Relaxed structures from a DFT study of GaP (F-43m) with C on 3.12% of the P sites (7.7×10²⁰ cm⁻³); periodic array of neutral dopants, at the undoped r2SCAN lattice

They can include metastable forms, forms that only their symmetry keeps from distorting, and reference structures, such as a clean host or a free molecule. Many lattices were held, and may come from another functional.

A doped cell (1 C, 32 Ga and 31 P atoms), relaxed in r2SCAN on the undoped crystal's lattice:
64
Lattice="10.904 0 0 0 10.904 0 0 0 10.904" pbc="T T T"
Ga 2.704 2.7 0.006
Ga 5.476 5.474 0.006
Ga 8.365 8.364 0.186
Ga 10.719 10.718 0.184
P 1.317 1.315 1.348
P 6.861 6.862 1.348
P 6.863 1.314 1.373
P 4.09 4.087 1.359
P 9.54 4.087 1.36
P 1.316 6.859 1.374
P 4.089 9.538 1.36
C 9.543 9.54 1.363
Ga 10.72 8.362 2.54
Ga 8.364 10.717 2.54
Ga 5.475 2.7 2.713
Ga 10.903 2.708 2.722
Ga 2.703 5.471 2.714
Ga 8.178 5.468 2.723
Ga 5.467 8.177 2.725
Ga 2.709 10.9 2.722
P 9.53 1.315 4.041
P 9.553 6.86 4.041
P 1.318 9.526 4.041
P 6.861 9.551 4.041
P 4.09 1.355 4.08
P 1.357 4.088 4.082
P 6.82 4.084 4.08
P 4.088 6.815 4.082
Ga 2.722 2.719 5.445
Ga 8.188 2.7 5.426
Ga 5.457 5.45 5.447
Ga 10.894 5.472 5.427
Ga 2.704 8.183 5.427
Ga 8.179 8.177 5.435
Ga -0.001 10.899 5.434
Ga 5.474 10.893 5.425
P 1.358 1.354 6.813
P 6.821 1.355 6.81
P 4.089 4.084 6.809
P 9.54 4.087 6.814
P 1.358 6.816 6.811
P 6.82 6.817 6.814
P 4.09 9.538 6.813
P 9.541 9.538 6.815
Ga 5.455 2.721 8.175
Ga 10.897 2.701 8.198
Ga 2.725 5.449 8.175
Ga 8.187 5.475 8.201
Ga 0.001 8.176 8.193
Ga 5.476 8.185 8.2
Ga 2.703 10.891 8.198
Ga 8.178 10.902 8.195
P 4.087 1.357 9.541
P 1.36 4.085 9.543
P 6.819 4.088 9.542
P 4.09 6.816 9.542
P 9.554 1.315 9.585
P 9.529 6.861 9.588
P 6.861 9.527 9.588
P 1.317 9.551 9.587
Ga 5.467 0 10.902
Ga 8.177 2.708 10.901
Ga 0 5.466 10.902
Ga 2.71 8.175 10.903
